{"compound": "FeSiO3 (ferrous metasilicate)", "space_group": "#61", "method": "r2SCAN+U", "bandgap pressure coefficient αP [meV/GPa]": -6.6, "calculated dE_g/d ln V [eV]": 0.60, "calculated dE_g^dir/d ln V [eV]": 0.60, "logarithmic volume derivative of the magnetic moment": 0.02, "bulk modulus under hydrostatic loading [GPa]": 90.9, "measured": "bulk modulus 100 GPa (orthoferrosilite)"}
{"compound": "Al2 V1 W5", "space_group": "#115", "method": "r2SCAN meta-GGA", "NN V–W separation [Å]": 2.44, "shortest W–W distance [Å]": 2.48, "NN W–Al separation [Å]": 2.72}
{"compound": "Ge1 I8 Li6", "space_group": "#225", "method": "r2SCAN with spin–orbit coupling", "energy separation of the spin-split valence bands [meV]": 0.00, "coefficient α of the SOC-induced valence-band spin splitting [eV Å]": 0.00, "conduction-band spin splitting [meV]": 0.00, "spin-splitting coefficient αCB [eV Å]": 0.00}
{"compound": "Al8 Pd4 Y1", "space_group": "#139", "method": "r2SCAN meta-GGA", "formation energy from the elements [eV per atom]": -0.75}
{"compound": "Ca1 Ga4 Se7", "space_group": "#31", "method": "r2SCAN+rVV10", "energy above hull (E_hull) [meV atom⁻¹]": 56, "E_coh [eV per atom]": 3.69, "ρ_calc [g/cc]": 4.55}
{"compound": "La1 Mg2 Zn1", "space_group": "#216", "method": "r2SCAN meta-GGA", "average volume per atom [A^3/atom]": 23.9}
{"compound": "C13H16AgClN2", "space_group": "#2", "method": "r2SCAN+rVV10", "H 1s PDOS per atom integrated over occupied states": 0.6, "VBM-referenced center of mass of the occupied H 1s partial DOS [eV]": -5.55, "Cl 3p PDOS per atom integrated over occupied states": 5.7, "VBM-referenced center of mass of the occupied Cl 3p partial DOS [eV]": -1.98}
{"compound": "H2 Na2 O7 P2", "space_group": "#70", "method": "r2SCAN meta-GGA", "calculated direct gap Eg^dir [eV]": 6.10}
{"compound": "CrN", "space_group": "Pmmn", "method": "r2SCAN meta-GGA", "incompressibility [GPa]": 142, "measured": "CrN (Pnma): bulk modulus 243 GPa (zero-pressure modulus from compression)"}
{"compound": "KTl3U2S6", "space_group": "C2/m", "method": "r2SCAN+rVV10 shifted to the HSE06 gap", "n at 589 nm along the indicatrix axis 10° from the crystallographic c axis": 2.57, "n (E ∥ b, λ = 589 nm)": 2.69, "refractive index at 589 nm in a direction 25° from the a axis": 2.71}
{"compound": "Mn2Co2NiRhAl2", "space_group": "P-4m2", "method": "r2SCAN meta-GGA", "remark": "metallic, and in good metals electrons carry most of the heat", "ratio of bulk to shear moduli (K/G)": 1.76, "vl [km/s]": 6.49, "transverse sound velocity [km/s]": 3.69, "mean sound velocity vm [km/s]": 4.10, "ΘD [K]": 531, "amorphous limit of the lattice thermal conductivity [W/m·K]": 1.5}
{"compound": "Al1 Ge2 Sr2", "space_group": "#12", "method": "r2SCAN meta-GGA", "rigidity modulus [GPa]": 25.0, "E-modulus [GPa]": 62.3, "Poisson ratio": 0.24, "ρ_calc [g/cc]": 4.25, "bulk modulus under hydrostatic loading [GPa]": 38.7, "universal elastic anisotropy index": 1.6}
{"compound": "La4 Li1 O8 Rh1", "space_group": "#65", "method": "r2SCAN meta-GGA", "average volume per atom [A^3/atom]": 14.7}
{"compound": "CeCm3(PO4)4", "space_group": "#8", "method": "r2SCAN+U", "Ce 5d PDOS per atom integrated over occupied states": 1.1, "VBM-referenced center of mass of the occupied Ce 5d partial DOS [eV]": -6.08, "Ce 4f PDOS per atom integrated over occupied states": 1.2, "VBM-referenced center of mass of the occupied Ce 4f partial DOS [eV]": -0.29, "per-atom curium 6d orbital population (occupied states)": 1.1, "centre of the filled Cm 6d band with respect to the valence band maximum [eV]": -6.09}
{"compound": "Ag2 Hg1 S3 Sn1 Te1", "space_group": "#8", "method": "HSE06 hybrid DFT", "calculated direct gap Eg^dir [eV]": 0.66, "calculated fundamental gap including spin–orbit effects [eV]": 0.65, "calculated lowest direct bandgap including spin-orbit interaction [eV]": 0.65}
{"compound": "Al1 Co2 Ga1 Rh4", "space_group": "#123", "method": "r2SCAN meta-GGA", "formation energy from the elements [eV per atom]": -0.48}
{"compound": "Cu1 Ga3 Y3", "space_group": "#12", "method": "r2SCAN meta-GGA", "mean Bader charge on yttrium atoms [e]": 1.60, "mean Bader charge on copper atoms [e]": -0.84, "mean Bader charge on gallium atoms [e]": -1.32}
{"compound": "Br2 Ce1 Cl1", "space_group": "#11", "method": "r2SCAN+U", "mean Bader charge on cerium atoms [e]": 2.05, "mean Bader charge on bromine atoms [e]": -0.67, "mean Bader charge on chlorine atoms [e]": -0.72}
{"compound": "AgF3", "space_group": "P6122", "method": "r2SCAN meta-GGA", "bandgap pressure coefficient αP [meV/GPa]": -94.4, "calculated dE_g/d ln V [eV]": 3.37, "calculated dE_g^dir/d ln V [eV]": 2.95, "bulk modulus under hydrostatic loading [GPa]": 35.7}
{"compound": "Li3Bi2PuS6", "space_group": "C2/m", "method": "r2SCAN meta-GGA", "NN Li–S separation [Å]": 2.66, "NN Bi–S separation [Å]": 2.80, "NN Pu–S separation [Å]": 2.80}
{"compound": "Ca3Cu2Ga3", "space_group": "Cmcm", "method": "r2SCAN meta-GGA", "spectral width of the indefinite-permittivity range [eV]": 0.00, "mean imaginary part of the interband dielectric function from 800 to 2500 nm": 41}
{"compound": "Y3 Zn8", "space_group": "#71", "method": "r2SCAN meta-GGA", "Fermi-level DOS projected onto Y 4d orbitals (per eV per Y atom)": 1.21, "Fermi-level DOS projected onto Zn 3d orbitals (per eV per Zn atom)": 0.011}
{"compound": "Au3 In2 Pd1", "space_group": "#12", "method": "r2SCAN meta-GGA", "NN Pd–In separation [Å]": 2.77, "NN Au–In separation [Å]": 2.79, "shortest Au–Au distance [Å]": 2.84}
{"compound": "Bi2 La6 Se1 Te3", "space_group": "#12", "method": "r2SCAN+rVV10", "elastic tensor component C46 [GPa]": -11.4}